Simulation summary

r²SCAN predicts that YLu₂ScO₆ (space group R3) (under biaxial strain of -0.5% in the (11-20) plane) has a lattice constant a of 5.635 Å, a lattice constant c of 15.39 Å, a density of 6.797 g/cm³, a mean distance to the nearest neighbour of 2.147 Å, a shortest distance from Y to its first shell of neighbours of 2.181 Å and a longest distance from Y to its first shell of neighbours of 2.434 Å. HSE06@PBE gives Y₂NClI₂ (space group P-4m2) a calculated smallest direct gap of 1.602 eV. optB88-vdW predicts that PbHgS₂ (space group P3m1) has a formation energy of -0.42 eV per atom. GGA-PBE predicts that tausonite (SrTiO₃) (uniaxial strain ε = +2% along [001]) has a lowest optical phonon at the zone centre (negative if imaginary) of -207.6 cm⁻¹. PET-OMAD-S (machine-learned potential) predicts that IrCu₂Al₃ (space group Cmmm) has a volume of 13.1 Å³ per atom. r²SCAN gives InSc₅N₆ (space group Cm) an electron effective mass of 0.56 electron masses. GGA-PBE predicts that Zr₃TaC₄ (space group R-3m) has a volume of 12.5 Å³ per atom. PET-MAD-S 1.6 (machine-learned potential) gives ZrSiC₂ (space group P3m1) an elastic constant C44 of 49.47 GPa and a Poisson's ratio (Hill average) of 0.291. MACE-MPA-0+D3(BJ) (machine-learned potential) gives MgZn₂O₃ (space group Cm) (ordering with Cm symmetry, 39% of pairs unlike) a formation energy of -2.00 eV per atom. GGA-PBE predicts that FeSbAs (space group Pmn2₁) (under biaxial strain of +1% in the (001) plane) has a lattice constant a of 3.077 Å, a lattice constant b of 5.617 Å, a lattice constant c of 6.245 Å, a density of 7.770 g/cm³, a mean distance to the nearest neighbour of 2.440 Å and a shortest distance from Fe to its first shell of neighbours of 2.382 Å. MACE-MPA-0 (machine-learned potential) gives Ga₂AlN₃ (space group Cm) (under biaxial strain of +0.75% in the (001) plane) an energy relative to the unstrained cell of 1.272 meV/atom and a mean in-plane stress, positive in tension of 2.375 GPa. GGA-PBEsol gives Hf3ZrMo8 (space group R3m) (-0.8% biaxial strain in the (0001) plane) a density of states within about 0.4 eV of the Fermi level of 0.593 states/eV per atom, an energy relative to the unstrained cell of 2.201 meV/atom and a mean in-plane stress, positive in tension of -2.482 GPa. GGA-PBEsol predicts that TiNbN2 (space group P4/mmm) has a density of 7.047 g/cm³, a mean distance to the nearest neighbour of 2.148 Å, a lattice constant a of 3.042 Å, a lattice constant c of 4.296 Å and a mean distance from the Ti site to its 6 nearest neighbours of 2.150 Å. r²SCAN gives La₂CH₂ (space group I-4m2) a formation energy of -0.26 eV per atom. r²SCAN gives a freestanding sheet of SnS₂ (isotropic in-plane strain of +3%) a lowest optical phonon at the zone centre (negative if imaginary) of 191.3 cm⁻¹. PBE+D3(BJ) predicts that ordered WS₀.₅Se₁.₅ (space group P3m1) (uniaxial strain ε = -1% along [1-100]) has a static dielectric constant of 13.0. GGA-PBEsol predicts that inverse Heusler Mn₂CoAl (space group F-43m) (under biaxial strain of +2.4% in the (001) plane) (remark: doubtful) has a magnetic moment of 0.50 μB per atom. Measurements on unstrained Mn2CoAl (inverse Heusler, F-43m) find a saturation moment per atom of 0.5 μB. GGA-PBEsol gives NiCo2S4 (space group Fd-3m) (+3% uniaxial strain along [001], other dimensions held) a mean distance to the nearest neighbour of 2.184 Å, a shortest distance from Co to its first shell of neighbours of 2.230 Å and a longest distance from Co to its first shell of neighbours of 2.252 Å. GGA-PBE gives HfRu₂IrO₈ (space group Pmmm) (under biaxial strain of +4.5% in the (100) plane) a longest distance from Ir to its first shell of neighbours of 2.047 Å and a strain normal to the (100) plane of -2.765 %. revPBE gives ordered Hf₀.₅Zr₀.₅ (space group P-6m2) a density of states within about 0.2 eV of the Fermi level of 0.904 states/eV per atom and a mean Fermi velocity of 3.160 10⁵ m/s. HSE06@PBE predicts that CdZn₂Se₃ (space group P3m1) has a calculated band gap of 1.84 eV. HSE gives LiCrO2 (space group C2/m) a calculated band gap of 4.73 eV. GGA-PBE predicts that Cd4Se3S (space group P-43m) (+1% biaxial strain in the (001) plane) has a density of 5.142 g/cm³, a mean distance to the nearest neighbour of 2.630 Å, a shortest distance from Se to its first shell of neighbours of 2.683 Å, a longest distance from Se to its first shell of neighbours of 2.684 Å and a strain normal to the (001) plane of -1.419 %. GGA-PBEsol gives Au₃InSb (space group P2/m) (uniaxial strain ε = +1.5% along [001]) a density of states within about 0.2 eV of the Fermi level of 0.361 states/eV per atom and a uniaxial stress, positive in tension of 0.684 GPa. WC predicts that RuTeSe (space group Pmn2₁) has a hole mass (harmonic mean over directions) of 0.501 m_e. MACE-MPA-0 (machine-learned potential) predicts that wurtzite CdO has a shear modulus (Hill average) of 18.30 GPa, a Young's modulus (Hill average) of 51.45 GPa, an energy relative to the rocksalt structure of 12.02 meV/atom, a Poisson's ratio (Hill average) of 0.406, a longitudinal speed of sound in a polycrystal of 4.299 km/s and a transverse speed of sound in a polycrystal of 1.710 km/s. r²SCAN predicts that ZrPdSi₂ (space group Pmc2₁) (remark: doubtful: it includes the strain energy of another functional's geometry) has a formation energy of -0.47 eV per atom. GGA-PBE gives FeSi (space group F-43m) a magnetic moment of 0.50 μB per atom. In the lab, FeSi (phase not stated) shows a saturation moment per atom of 0.1 μB (5 K, disordered alloy, per Fe atom, magnetisation measurements). GGA-PBE predicts that CaWO4 (space group I41/a) (-1% biaxial strain in the (001) plane) has a volume of 13.4 Å³ per atom. As measured, unstrained CaWO4 (I41/a) has a volume of 13.04 Å³/atom (298 K, diffraction). revPBE gives ordered PbS₀.₂Te₀.₈ (space group I4/mmm) (uniaxial strain ε = +1.5% along [100]) a calculated smallest direct gap of 0.597 eV. GGA-PBE predicts that ilmenite-type MgSnO₃ (space group R-3) has a lowest optical phonon at the zone centre (negative if imaginary) of 147.6 cm⁻¹. rev-vdW-DF2 gives 1T-HfTe₂ an elastic constant C13 of 11.77 GPa, an elastic constant C33 of 40.81 GPa, an elastic constant C44 of 17.28 GPa and a Poisson's ratio (Hill average) of 0.194.